{"formula": "Cs₄Ag₄Te₃Cl₂", "sg": "P3m1", "xc": "r²SCAN", "mean atomic volume [Å3/atom]": 35.5}
{"formula": "ytterbium oxychloride", "sg": "Pmmn", "xc": "r2SCAN+rVV10", "mean atomic volume [Å3/atom]": 20.7}
{"formula": "CeNi₅", "sg": "P6/mmm", "xc": "r²SCAN", "mean atomic volume [Å3/atom]": 13.4, "experiment": "volume 13.62 Å³/atom (diffraction)"}
{"formula": "lead iron tantalate", "sg": "R3m", "xc": "r2SCAN+U", "mean atomic volume [Å3/atom]": 13.0}
{"formula": "La₄C₂Cl₅", "sg": "Immm", "xc": "r2SCAN+rVV10", "mean atomic volume [Å3/atom]": 24.5}
{"formula": "CaLa₃V₄O₁₂", "sg": "Pm", "xc": "r²SCAN", "mean atomic volume [Å3/atom]": 11.7}
{"formula": "Mg2InSbN4", "sg": "Pmn21", "xc": "r²SCAN", "mean atomic volume [Å3/atom]": 13.9}
{"formula": "cadmium chromium selenide spinel", "xc": "r²SCAN", "mean atomic volume [Å3/atom]": 22.6, "experiment": "volume 22.07 Å³/atom (diffraction)"}
{"formula": "CrVMoO₆", "sg": "P4₂nm", "xc": "r2SCAN+U", "mean atomic volume [Å3/atom]": 10.3}
{"formula": "VSiB", "sg": "Cmcm", "xc": "GGA-PBE", "mean atomic volume [Å3/atom]": 10.1}
{"formula": "ZrIn₃", "sg": "Pm3̄m", "xc": "r²SCAN", "mean atomic volume [Å3/atom]": 22.4}
{"formula": "Tl₂CdTe₂", "sg": "R3̄m", "xc": "r2SCAN+rVV10", "mean atomic volume [Å3/atom]": 31.6}
{"formula": "Hg₃SnF₆", "sg": "C2/m", "xc": "r²SCAN", "mean atomic volume [Å3/atom]": 17.8}
{"formula": "BaSmCuS₃", "sg": "Cmcm", "xc": "GGA-PBE", "mean atomic volume [Å3/atom]": 24.1}
{"formula": "zirconium monobromide", "sg": "P2₁/m", "xc": "GGA-PBE", "mean atomic volume [Å3/atom]": 25.6, "experiment": "ZrBr (R-3m): volume 24.86 Å³/atom (diffraction)"}
{"formula": "Ba₂ScPuO₆", "sg": "Fm3̄m", "xc": "r²SCAN", "mean atomic volume [Å3/atom]": 15.2}